{"formula": "In2Cu2AgNi", "sg": "P3m1", "xc": "hybrid DFT (HSE06)", "atomic volume [Å^3/atom]": 15.6}
{"formula": "C4Cl3CoO4Ge", "sg": "R3", "xc": "r²SCAN+rVV10", "electron effective mass m* [m0]": 2.43}
{"formula": "Rh2NpGe2", "sg": "I4/mmm", "case": "ε_biax = +1% in the (110) plane", "xc": "DFT-PBEsol", "perpendicular strain ε_⊥ along the (110) normal [%]": -0.557}
{"formula": "Ag3Co4Ru", "sg": "Pmmm", "xc": "MACE-MPA-0 (machine-learned potential)", "bulk modulus B [GPa]": 136}
{"formula": "Ga2CuTa", "sg": "P4/mmm", "xc": "PET-OMat-S (machine-learned potential)", "bulk modulus B [GPa]": 135}
{"formula": "NiGaInScO6", "sg": "R3", "xc": "r²SCAN+rVV10", "atomic volume [Å^3/atom]": 10.6}
{"formula": "NbRu", "sg": "P4/nmm", "xc": "SCAN", "atomic volume [Å^3/atom]": 16.0, "measured": "NbRu (P4/mmm): volume = 15.21 Å³/atom (diffraction)"}
{"formula": "Ge2Si3C2", "sg": "R3m", "case": "4.5 GPa", "xc": "DFT (r2SCAN)", "atomic volume [Å^3/atom]": 14.5}
{"formula": "Cu2CeLaSi2", "sg": "P-6m2", "xc": "HSE12s", "N(E) within ~0.4 eV of E_F [states/eV per atom]": 0.340, "spin polarization around the Fermi energy [%]": 7.91, "maximum atom-resolved spin moment [μ_B]": 0.991}
{"formula": "ZrHf5O3", "sg": "R3", "xc": "DFT (LDA)", "N(E) within ~0.2 eV of E_F [states/eV per atom]": 0.255}
{"formula": "Li2GeF6", "sg": "P321", "xc": "DFT (LDA)", "remark": "doubtful", "directionally averaged hole effective mass (harmonic mean) [m0]": 5.366}
{"formula": "InScY6N8", "sg": "C2/m", "case": "ε_biax = -1% in the (001) plane", "xc": "DFT (r2SCAN)", "d_max from Sc to its first coordination shell [Å]": 2.357, "perpendicular strain ε_⊥ along the (001) normal [%]": 0.548}
{"formula": "HfTi2Cr2N5", "sg": "R-3m", "xc": "DFT (LDA)", "remark": "not the ground state", "magnetization M [μB per atom]": 0.45}
{"formula": "Cu2Rh5", "sg": "Immm", "case": "uniaxial [001] strain of -2.4%", "xc": "DFT (r2SCAN)", "lattice constant a [Å]": 2.689, "lattice constant b [Å]": 3.779, "c [Å]": 18.02, "volumetric mass density [g cm⁻³]": 11.64, "avg. NN distance r_NN [Å]": 2.562, "shortest Rh nearest-neighbour distance [Å]": 2.560}
{"formula": "Ag3CuIn2", "sg": "Amm2", "xc": "DFT (LDA)", "remark": "doubtful: it includes the strain energy of another functional's geometry", "formation energy from the elements [eV per atom]": -0.02}
{"formula": "Mg4Ge3Se5Te2", "sg": "R3m", "case": "ε_biax = -3% in the (0001) plane", "xc": "DFT (r2SCAN)", "directionally averaged hole effective mass (harmonic mean) [m0]": 0.957, "energy difference ΔE with respect to the unstrained lattice [meV/atom]": 16.48, "average of the two in-plane principal stresses (tension taken as positive) [GPa]": -3.958}
{"formula": "InPd2Hf", "sg": "P4/mmm", "case": "ε_biax = -0.8% in the (001) plane", "xc": "DFT-PBEsol", "atomic volume [Å^3/atom]": 17.6}
{"formula": "MgNi8", "sg": "I4/mmm", "case": "spins alternating (001) planes", "xc": "DFT-PBEsol", "N(E) within ~0.4 eV of E_F [states/eV per atom]": 2.015, "maximum atom-resolved spin moment [μ_B]": 0.000, "E − E(FM start) [meV per Ni atom]": 19.49}
{"formula": "HfPt2S6", "sg": "C2/m", "xc": "HSE12s", "calculated band-gap energy [eV]": 1.67}
{"formula": "MgCdZn2O4", "sg": "I-42m", "xc": "hybrid DFT (HSE06)", "calculated band-gap energy [eV]": 2.47}
{"formula": "BeCd7S6Se2", "sg": "P3m1", "case": "(11-20) in-plane biaxial strain of +2%, no out-of-plane cell relaxation", "xc": "hybrid DFT (HSE06)", "calculated lowest direct band-gap energy E_dir [eV]": 1.491, "average of the two in-plane principal stresses (tension taken as positive) [GPa]": 2.506}
{"formula": "GaAlZn2Y", "sg": "Pmm2", "xc": "DFT (r2SCAN)", "N(E) within ~0.4 eV of E_F [states/eV per atom]": 0.226, "relative energy vs. Pma2 ordering [meV/atom]": -2.082}
{"formula": "Pt3CoCa2", "sg": "R-3m", "xc": "DFT-PBEsol", "remark": "not the ground state; without LO-TO splitting", "highest Γ-point phonon frequency [1/cm]": 244}
{"formula": "carbon dioxide", "sg": "Pbcn", "xc": "DD-RSH-CAM", "calculated lowest direct band-gap energy E_dir [eV]": 12.40}
{"formula": "Sn3Au3AgIn2", "sg": "P3m1", "case": "strained +4.5% in shear between [11-20] and [0001]", "xc": "OFR2", "energy difference ΔE with respect to the unstrained lattice [meV/atom]": 1.753, "shear stress [GPa]": 0.657}
{"formula": "BiTi", "sg": "P63/mmc", "case": "starting model isostructural with NiAs", "xc": "DFT-PBEsol", "formation energy from the elements [eV per atom]": -0.17}
{"formula": "rutile VO2", "sg": "P42/mnm", "case": "spins parallel", "xc": "hybrid DFT (HSE06)", "magnetization M [μB per atom]": 0.33}
{"formula": "Au2Co7Y3", "sg": "R-3m", "xc": "DFT (r2SCAN)", "volumetric mass density [g cm⁻³]": 9.311, "avg. NN distance r_NN [Å]": 2.634, "lattice constant a [Å]": 5.056, "c [Å]": 25.93, "⟨d_NN⟩ (Au site, 12-fold coordination) [Å]": 2.797}
{"formula": "SnGa2Pd3Sr3", "sg": "Ima2", "xc": "DFT (r2SCAN)", "calculated band-gap energy [eV]": 0.00}
{"formula": "TlAgNa2F6", "sg": "R3", "case": "7.5 GPa", "xc": "GLLB-SC", "calculated lowest direct band-gap energy E_dir [eV]": 3.629}
{"formula": "CsCl-type RuTi", "xc": "DFT (LDA)", "N(E) within ~0.2 eV of E_F [states/eV per atom]": 0.271, "mean Fermi velocity ⟨v_F⟩ [10⁵ m/s]": 7.029}
{"formula": "cadmium germanium phosphide chalcopyrite", "case": "ε_biax = +0.8% in the (110) plane", "xc": "DFT (r2SCAN)", "strong-absorption onset (α = 10 μm⁻¹) [eV]": 2.060, "reflectivity at 589 nm [%]": 41.10, "589 nm refractive index": 4.482, "k at 589 nm": 0.621, "193 nm refractive index": 1.520, "k at 193 nm": 2.449, "measured": "unstrained CdGeP2 (chalcopyrite, I-42d): refractive index = 3.15 (at 10600 nm)"}